Calculated properties

## In2SeS [Pmn21], -1.6% biaxial strain in the (001) plane
DFT (r2SCAN) results
largest Se–ligand distance in the first coordination shell: 2.665 Å
lattice strain Δd/d0 of the (001) planes: 0.551 %

## Ge2 S1 Sn2 Te3 [Cm], -2% biaxial strain in the (010) plane
PET-MAD-S 1.6 (machine-learned potential) results
mean atomic volume: 27.8 Å³/atom

## Mg2SnGeO6 [R3]
DFT (PBE) results
compression modulus: 167 GPa

## rock-salt RbBr [Fm-3m]
GW (G₀W₀@PBEsol) results
calculated band gap Eg: 6.82 eV
expt.: optical gap 6.6 eV (lowest absorption peak)

## BaPbHf2O6 [P4/mmm]
MACE-MPA-0 (machine-learned potential) results
lowest zone-centre optic mode frequency (negative when imaginary): -78.51 1/cm

## O4 Ru1 V1 [Cmmm], on the lattice of RuNbO4
DFT (LDA) results
magnetization M: 0.05 μB/atom

## As7 Sb1 [Pm], +1% biaxial strain in the (100) plane
PBE+D3(BJ) results
a-axis lattice constant: 6.632 Å
length of lattice vector b: 3.890 Å
lattice parameter c: 7.272 Å
mass per unit volume: 6.032 g/cm³
mean nearest-neighbor separation: 2.556 Å
shortest Sb–X distance (X in the first shell): 2.694 Å

## Co1 Pt2 Si6 [P-3m1]
DFT (PBEsol) results
mean atomic volume: 14.7 Å³/atom

## WNb3S7Se [P3m1]
PBE+D3(BJ) results
a-axis lattice constant: 3.276 Å
lattice parameter c: 24.13 Å
mass per unit volume: 5.672 g/cm³
mean nearest-neighbor separation: 2.460 Å
shortest S–X distance (X in the first shell): 2.432 Å
largest S–ligand distance in the first coordination shell: 2.462 Å

## lanthanum yttrium oxide (LaYO3) [P3m1]
DFT (PBE) results
me*: 1.03 mₑ

## La1 O6 Ru2 Sb1 [R3]
MACE-MPA-0 (machine-learned potential) results
C44: 43.33 GPa
VRH Poisson's ratio: 0.381
longitudinal wave velocity of the polycrystalline aggregate: 4.969 km s⁻¹
transverse wave speed cT in a polycrystalline solid: 2.180 km s⁻¹
θD^el: 314.8 K

## molybdenum diselenide (MoSe2), sheet, +1.2% uniaxial strain in its plane, at right angles to a shortest lattice vector
DFT (PBEsol) results
EA: 3.86 eV

## Bi1 Cu1 Se2 [P3m1]
SevenNet-l3i5 (machine-learned potential) results
remark: without LO-TO splitting
highest Γ-point phonon frequency: 161 1/cm

## bismuth-I
PET-OMAD-S (machine-learned potential) results
mean atomic volume: 34.4 Å³/atom
expt.: volume 35.38 Å³/atom (diffraction)

## Al2 La1 O6 Y1 [R32], -1.2% biaxial strain in the (0001) plane
HSE06@PBE results
calculated Eg^dir: 6.678 eV

## Al2 As3 Ga2 P1 [Cm], +2% uniaxial strain along [100]
DFT (r2SCAN) results
mean atomic volume: 22.5 Å³/atom

## F1 H2 Sc1 [P4/mmm]
HSE03 results
calculated band gap Eg: 3.43 eV

## Na2Cd3Te4 [P-43m]
optB88-vdW results
mean atomic volume: 35.6 Å³/atom

## Ga2 Ge2 Te5 [P-3m1], on the lattice of Ge2Sb2Te5
DFT (LDA) results
remark: doubtful
density of states within about 0.2 eV of the Fermi energy: 0.329 states/eV per atom

## YInN2 [P3m1], on the lattice of ScInN2
DFT (PBE) results
remark: doubtful
average electronic part of the relative permittivity: 7.098
zero-frequency electronic refractive index (directional average): 2.664

## zincblende magnesium selenide [F-43m]
MACE-MPA-0 (machine-learned potential) results
mean atomic volume: 27.1 Å³/atom

## S7 Se1 Sn5 Zn3 [P3m1]
DFT (PBE) results
mean atomic volume: 29.7 Å³/atom

## As1 Mn2 P1 Se6, sheet
r2SCAN+rVV10 results
largest local magnetic moment (spin contribution): 3.939 Bohr magnetons

## B3Al2P3As2 [Imm2]
DFT (PBEsol) results
remark: without LO-TO splitting
highest Γ-point phonon frequency: 687 1/cm

## B2 Cu1 O6 Sr2 [R-3m], at 12 GPa
PET-OMat-S (machine-learned potential) results
mean atomic volume: 10.6 Å³/atom
expt.: B2 Cu1 O6 Sr2 (P21/c) at ambient pressure: volume 12.26 Å³/atom (diffraction)

## WMo5 [P2/m], -0.5% uniaxial strain along [100]
DFT (PBE) results
density of states within about 0.2 eV of the Fermi energy: 0.587 states/eV per atom

## As2 Ga3 Sb1 [P3m1]
DFT (PBE) results
remark: doubtful
Hill-averaged shear modulus GH: 30.32 GPa
Hill-averaged Young's modulus: 76.54 GPa
C11: 94.57 GPa
C12: 40.28 GPa
C13: 24.61 GPa
C33: 114.7 GPa

## Mo4Mn2TlO17 [P-3m1]
PBE+U results
mean atomic volume: 15.5 Å³/atom

## CdInGaO4 [Imma]
DFT (PBE) results
calculated band gap Eg: 1.03 eV

## ordered W0.5Mo0.5S2 [P-3m1], +0.5% biaxial strain in the (0001) plane
PBE+D3(BJ) results
mean atomic volume: 17.5 Å³/atom

## Ge1 Ta1 [F-43m]
SCAN results
density of states within about 0.2 eV of the Fermi energy: 0.686 states/eV per atom
mean Fermi velocity ⟨vF⟩: 4.391 10⁵ m/s

## Al1 Gd2 Ge3 [Pnma]
PBE+U results
largest local magnetic moment (spin contribution): 6.950 Bohr magnetons